First-principles data

When a neutral missing tantalum atom (VTa) (11-fold site) in Ta5Ge3 (tantalum germanide) (Fmmm) (32-atom host supercell) is calculated with r2SCAN (remark: doubtful: the average over energy may be far from the value at the Fermi level itself, and can even change the other way), the density of states N(E) averaged over approximately EF ± 0.4 eV is 0.332 states/eV per atom.
When rock-salt GeS (Fm-3m) is calculated with PBE, the cell volume per atom is 20 Å^3/atom. Experimentally, GeS (Pnma) has a volume of 20.48 Å³/atom (diffraction).
When a neutral missing gallium atom (VGa) (site 3 of 3) in In2Ga3AlN6 (indium gallium aluminum nitride) (Cm) (24-atom host supercell) is calculated with PBEsol, the average displacement of first-nearest-neighbor atoms away from the defect site is 0.182 Å and the displacement d_max of the most displaced host atom is 0.246 Å.
When phosphorus at the sulfur position (PS) in Co3S4 (tricobalt tetrasulfide) (Fd-3m) (12.5% P doping) is calculated with rSCAN, the density of states N(E) averaged over approximately EF ± 0.4 eV is 0.653 states/eV per atom.